Calculated properties

Compound  Symmetry  Case  measured  Method  Remark  Atomic volume [Å³/atom]
LaHf3  P-6m2  -  -  HSEsol  -  24.6
Y3Fe2Zn  P4/mmm  -  -  r²SCAN  doubtful: it relaxed to a cell whose proportions differ from the given one's by over 8%  21.8
HfTaGa  Fmmm  -  -  MACE-MPA-0 (machine-learned potential)  -  17.9
In4PAs3  Pm  -  -  PBEsol  -  27.5
GaAlP2  R-3m  ε_biax = +2% in the (0001) plane  -  PBEsol  -  21.2
TaAu3Zn2  P4/mmm  -  -  r2SCAN+SOC  -  16.1
TaTiW8  P-1  -  -  r²SCAN  -  16.0
MgZnP  C2/m  -  -  HSE06  -  18.7
RhSn2  I4/mcm  +2% biaxial strain in the (001) plane  unstrained RhSn2 (I4/mcm): volume = 19.25 Å³/atom (diffraction)  vdW-DF-cx  -  20.5
L12 TiIr3  Pm-3m  -  volume = 14.21 Å³/atom (diffraction)  LDA  -  13.8
NbWPd2  Pmmm  -  -  PBEsol  -  15.3
In2Ga3As4Sb  I-4m2  -  -  SCAN+rVV10  -  25.8